First-principles data

C4H6I2N2Zn in Cmcm, #63, at a pressure of 4 GPa by HSE06+D3(BJ) → volume 13.4 A^3/atom; vs experiment: C4H6I2N2Zn (Cmcm) at ambient pressure: volume = 17.37 Å³/atom (220 K, diffraction)
rock-salt TaC in Fm-3m, #225, biaxial ε∥ = +0.8%, (001) plane by DFT (r2SCAN) → volume 11.3 A^3/atom; vs experiment: unstrained TaC (Fm-3m): volume = 11.04 Å³/atom (diffraction)
Co1 Ni9 Pt2 in P-3m1, #164 by PET-OMat-S (machine-learned potential) → volume 11.7 A^3/atom
octahydridosilsesquioxane (Si2O3H2) by r²SCAN+D3(BJ) → volume 11.9 A^3/atom; vs experiment: volume = 13.20 Å³/atom (diffraction)
C6H6AlIO2 in P-1, #2 by HSE06+D3 → volume 12.4 A^3/atom
Ba3 Ge3 Pb2 Sb1 Sr3 in C2, #5, biaxial ε∥ = +1%, (010) plane by DFT (PBEsol) → volume 33.9 A^3/atom
As1 Ga2 In2 Sb3 in R3m, #160 by vdW-DF-C09 → volume 30.9 A^3/atom
Cu1 Ga1 S1 Te1 in Cc, #9, biaxial ε∥ = +1%, (001) plane by hybrid DFT (HSE06) → volume 23.1 A^3/atom
Au4Sn2BiSb in P2 by PET-MAD-S 1.6 (machine-learned potential) → volume 23.8 A^3/atom
Ta4Ru2NiAl9 in P4mm by SevenNet-l3i5 (machine-learned potential) → volume 15.3 A^3/atom
Cl4 I2 K2 Te1 in I4/mmm, #139 by DFT-LDA → volume 30.2 A^3/atom
W2MoSe6 in P-6m2, -1.5% biaxial strain in the (0001) plane by rev-vdW-DF2 → volume 20.7 A^3/atom
Ba3 O1 S4 Si1 in R3m, #160, at a pressure of 0.5 GPa by DFT (PBEsol) → volume 27.0 A^3/atom
orthorhombic SrCuO2, uniaxially strained by -1% along [010] by r²SCAN+rVV10 → volume 13.3 A^3/atom
SbN9 in R-3 by HSE06+D3 → volume 15.1 A^3/atom
Cd2 Pb1 Se4 Sn1 in R3m, #160 by PET-OMat-S (machine-learned potential) → volume 26.2 A^3/atom